First-principles data

NiVSrAs2 (I-4m2, No. 119)
functional: GGA-PBEsol
transverse elastic wave velocity in the polycrystal: 2.398 km/s
Debye temperature ΘD from the average sound velocity: 299.3 K

YMg2Si2 (P4/mmm, No. 123), ε_biax = +1.6% in the (001) plane, all other strains zero
functional: r²SCAN
calculated band gap: 0.00 eV

Fe2Pt5Co (I4/mmm, No. 139)
functional: PET-OMat-S (machine-learned potential)
remark: without LO-TO splitting
highest optical phonon frequency at Γ: 219 cm⁻¹

NaAgTe (P4/nmm)
functional: PET-OMAD-S (machine-learned potential)
volume: 24.9 Å³ per atom

ordered Sr1.5Ca0.5SO (P4/mmm, No. 123)
functional: r²SCAN
remark: doubtful: the cell and its end members may not have kept one structure
mixing enthalpy with respect to Pm-3m Sr3CaO4 and Pm-3m Sr3CaS4: 284.6 meV/atom

Pb2BeMgAs4 (I-4, No. 82)
functional: LDA
remark: doubtful: it includes the strain energy of another functional's geometry
E_f: -0.04 eV per atom

Pd3Fe (P4/mmm, No. 123)
functional: PBEsol+SOC
net spin moment: 0.00 μ_B/atom
measured: Pd3Fe (Pm-3m): saturation moment per atom 1.147 μB (experimental moment per unit cell)

BaNiSn3 (I4mm)
functional: vdW-DF-cx
calculated band gap: 0.00 eV

SrAg6F8 (R-3), +1.5% uniaxial strain along [1-100]
functional: r²SCAN
remark: doubtful
average high-frequency dielectric constant: 3.389
directionally averaged long-wavelength refractive index: 1.841

Mo3HfCN3 (Amm2, No. 38)
functional: HISS
density of states within about 0.2 eV of the Fermi energy: 0.308 states/eV per atom

HgTiHf (P4/nmm, No. 129)
functional: GGA-PBEsol
remark: without LO-TO splitting
highest optical phonon frequency at Γ: 243 cm⁻¹

Cu3Ru5 (P-6m2, No. 187)
functional: HSE
remark: doubtful: it includes the strain energy of another functional's geometry
E_f: 0.09 eV per atom

Sr2As2O2Te2Se (C2/m, No. 12)
functional: r²SCAN+D3(BJ)
remark: doubtful: it includes the strain energy of another functional's geometry
E_f: -1.51 eV per atom

Cu3ZrY2 (P-3m1, No. 164)
functional: PET-OMat-S (machine-learned potential)
bulk elastic modulus: 80 GPa

CuCdY (I4mm, No. 107), at the lattice parameters of YAgCu
functional: HSE
density of states within about 0.2 eV of the Fermi energy: 0.418 states/eV per atom
average vF: 4.973 10⁵ m/s

C40 chromium disilicide, -2% (0001) biaxial strain
functional: HSE
calculated band gap: 1.43 eV
measured: unstrained CrSi2 (C40, P6222): band gap 0.35 eV (thermal gap, resistivity and Hall effect)